Calculated properties

formula & space group & case & functional & result & experiment \\
\hline
Hf4C3N & P4/mmm & B substituting for N, under +1.6% of biaxial strain in the (001) plane, 1 in 4 & DFT (PBE) & lattice parameter a 4.693 angstrom; c-axis length 4.616 angstrom; avg. dopant–NN distance (6 neighbors) 2.349 angstrom; relative change in volume per atom 0.594 % & - \\
trigonal GST-147 & - & - & r2SCAN+rVV10 & lattice parameter a 4.275 angstrom; c-axis length 24.15 angstrom & a = 4.23, c = 23.82 Å (trigonal layered 147 phase, single crystal, 300 K, powder XRD) \\
Mg$_{4}$HfTiO$_{8}$ & C2/m & - & DFT (r2SCAN) & lattice parameter a 10.49 angstrom; lattice parameter b 5.991 angstrom; c-axis length 6.118 angstrom & - \\
NbW$_{3}$S$_{8}$ & P$\bar{6}$m2 & P$_{S}$ defect (site 3 of 4), sublattice concentration 1/24 & PBE+D3(BJ) & lattice parameter a 3.194 angstrom; c-axis length 23.93 angstrom; avg. dopant–NN distance (3 neighbors) 2.424 angstrom; relative change in volume per atom -0.254 % & - \\
Al$_{2}$GeI$_{2}$ & - & nanosheet & DFT (PBE) & lattice parameter a 3.925 angstrom; separation of the outermost nuclei along the surface normal 6.558 angstrom & - \\
MgGeN2 & P3m1 & Si substituting for Ge, 1 in 9 & DFT (PBE) & lattice parameter a 3.230 angstrom; c-axis length 5.405 angstrom; average distance from the dopant atom to the nearest neighboring atom 1.667 angstrom; relative change in volume per atom -1.156 % & - \\
β-gallium(II) sulfide & P6$_{3}$/mmc & - & PBE+D3(BJ) & lattice parameter a 3.587 angstrom; c-axis length 15.42 angstrom; mass density 3.936 g/cm3; nearest-neighbor distance averaged over all atoms 2.340 angstrom; average layer spacing d$_{avg}$ 7.709 angstrom & a = 3.587, c = 15.492 Å (hexagonal), density 3.86 g/cm³ (hexagonal (lamellar)) \\
Y$_{2}$TaNbO$_{8}$ & P1 & P$_{O}$ defect (site 3 of 8), sublattice concentration 1/16 & DFT (PBEsol) & lattice parameter a 5.232 angstrom; lattice parameter b 5.318 angstrom; c-axis length 5.470 angstrom; avg. dopant–NN distance (5 neighbors) 2.411 angstrom; relative change in volume per atom 6.717 % & - \\
HfNbS$_{4}$ & P$\bar{3}$m1 & - & PBE+D3(BJ) & lattice parameter a 3.469 angstrom; c-axis length 11.48 angstrom & - \\
ordered Mg$_{0.8}$Zn$_{0.2}$O & R$\bar{3}$m & Sb$_{Mg}$ defect (site 2 of 2), sublattice concentration 1/16 & DFT (PBEsol) & lattice parameter a 3.046 angstrom; c-axis length 37.08 angstrom; avg. dopant–NN distance (6 neighbors) 2.264 angstrom; relative change in volume per atom 5.453 % & - \\
lithium aluminum disulfide & R3m & - & DFT (PBEsol) & lattice parameter a 3.761 angstrom; c-axis length 19.25 angstrom & - \\
cuprite (cuprous oxide) & - & - & DFT (PBE) & lattice parameter a 4.322 angstrom; mass density 5.888 g/cm3; nearest-neighbor distance averaged over all atoms 1.871 angstrom; shortest nearest-neighbor distance 1.871 angstrom & a = 4.27 Å, density 6.1047 g/cm³ (cuprite, X-ray) \\
In$_{3}$NAs$_{2}$ & P3m1 & - & DFT (PBEsol) & lattice parameter a 4.028 angstrom; c-axis length 10.09 angstrom; mass density 5.955 g/cm3; nearest-neighbor distance averaged over all atoms 2.398 angstrom; shortest nearest-neighbor distance 2.157 angstrom & - \\
InBNP & R3m & - & DFT (PBE) & lattice parameter a 3.395 angstrom; c-axis length 17.02 angstrom; mass density 5.004 g/cm3; nearest-neighbor distance averaged over all atoms 1.823 angstrom; shortest nearest-neighbor distance 1.526 angstrom & - \\
tin monosulfide & Pnma & - & DFT (PBEsol) & lattice parameter a 11.12 angstrom; lattice parameter b 3.986 angstrom; c-axis length 4.228 angstrom; mass density 5.346 g/cm3; nearest-neighbor distance averaged over all atoms 2.628 angstrom; shortest nearest-neighbor distance 2.628 angstrom & a = 11.188, b = 3.977, c = 4.318 Å (295 K, powder XRD, on the paper's own axes), density 5.22 g/cm³ (orthorhombic, 298 K) \\
ordered Ga$_{0.5}$Al$_{0.5}$As & C2 & - & DFT (PBE) & lattice parameter a 12.87 angstrom; lattice parameter b 5.747 angstrom; c-axis length 8.140 angstrom; mass density 4.303 g/cm3; nearest-neighbor distance averaged over all atoms 2.486 angstrom; lattice parameter β (conventional cell) 108.5 ° & - \\